Simulation summary

MnFe$_3$Co [No. 44] | PBEsol (remark: doubtful) | calculated energy band gap: 0.00 eV
La4IrRh3Au2 [Cm] | r2SCAN-L | calculated energy band gap: 0.00 eV
NiS2 [Pnnm], (100) surface, 13.6 Å film | PBEsol+DMFT | calculated energy band gap: 0.00 eV [experiment: bulk NiS2 (Pa-3): band gap = 0.27 eV]
WNiSi, slab model of the (001) surface, about 10 Å thick (on the ordered crystal's own axes), with Co for the outermost W | r2SCAN | calculated energy band gap: 0.00 eV
Ba8As4SeS [F-43m] | PBEsol+D3(BJ) | calculated energy band gap: 1.00 eV
ordered CuIn$_{0.5}$Al$_{0.5}$Te$_2$ [No. 121] | HSE06 | calculated energy band gap: 1.17 eV
Al4GaP3As2 [Cm] | HISS+SOC | calculated energy band gap: 2.19 eV
TmAu$_2$(001) surface [No. 139], 9.0 Å film | r2SCAN | calculated energy band gap: 0.00 eV
WReS3Se [Cm], sheet, 1 layer | HSE06+D3(BJ) | calculated energy band gap: 0.00 eV
Co$_3$Ga, slab model of the (100) surface, about 7 Å thick, with Sn for the outermost Ga | HSE06 | calculated energy band gap: 0.00 eV
Ca$_2$Pd$_2$Bi [No. 15] | vdW-DF | calculated energy band gap: 0.00 eV
TiNbO4 [I41md] | LDA | calculated energy band gap: 0.00 eV
PbFCl-type GdOCl | HSE03 | calculated energy band gap: 5.72 eV
YPd$_2$Si$_2$, slab model of the (100) surface, about 8 Å thick, with Pt for the outermost Pd | HSEsol | calculated energy band gap: 0.00 eV
Nb$_5$Te(010) surface [No. 65], 13.7 Å film | r2SCAN+SOC | calculated energy band gap: 0.00 eV
BaAuO$_2$ [No. 12] | HSE06 | calculated energy band gap: 0.00 eV
NbRu$_2$Fe(110) surface [No. 123], 4.4 Å film | PBEsol | calculated energy band gap: 0.00 eV
Al2InSb3 [Cmc21] | r2SCAN | calculated energy band gap: 1.07 eV
Ru2Rh2NiAl5 [P4mm], (110) surface, 4.2 Å film | GAM | calculated energy band gap: 0.00 eV
Sn$_3$Ge$_2$Si(100) surface [No. 119], 8.6 Å film, hydrogen-capped | HSE06 | calculated energy band gap: 1.47 eV
ordered Ga$_{0.5}$Al$_{0.5}$P$_{0.75}$As$_{0.25}$(11$\bar{2}$0) surface [No. 156], 5.8 Å film | HISS+SOC | calculated energy band gap: 2.05 eV
HfTaGaC(10$\bar{1}$0) surface [No. 164], 13.7 Å film | HSE12s | calculated energy band gap: 0.00 eV
MgGa2SiAs4 [I-42m] | HSE12 | calculated energy band gap: 1.85 eV
IrSi [No. 14] | r2SCAN+SOC | calculated energy band gap: 0.00 eV
HgC$_4$N$_2$H$_4$Br$_2$ [No. 12] | HSE12s | calculated energy band gap: 3.49 eV
Mg$_2$Ni$_3$In(10$\bar{1}$0) surface [No. 194], 8.8 Å film | r2SCAN+rVV10 | calculated energy band gap: 0.00 eV
ScPdSi(001) surface [No. 62], 11.2 Å film | PBEsol | calculated energy band gap: 0.00 eV [experiment: bulk ScPdSi (Pnma): band gap = 0 eV (a metal, no gap)]
RbCaCO$_3$F(11$\bar{2}$0) surface [No. 187], 12.8 Å film | HSE06 | calculated energy band gap: 5.39 eV
CsCo$_2$P$_2$(101) surface [No. 139], 14.1 Å film | PBEsol+DMFT | calculated energy band gap: 0.00 eV
Mo5S7SeTe2 [Cm], sheet, 2 layers | HSE06+D3(BJ) | calculated energy band gap: 1.53 eV
Li3PSSe3 [Cm] | HSE06 | calculated energy band gap: 3.17 eV
KZn4P3 [R-3m], (11-20) surface, 8.0 Å film | PBEsol | calculated energy band gap: 0.95 eV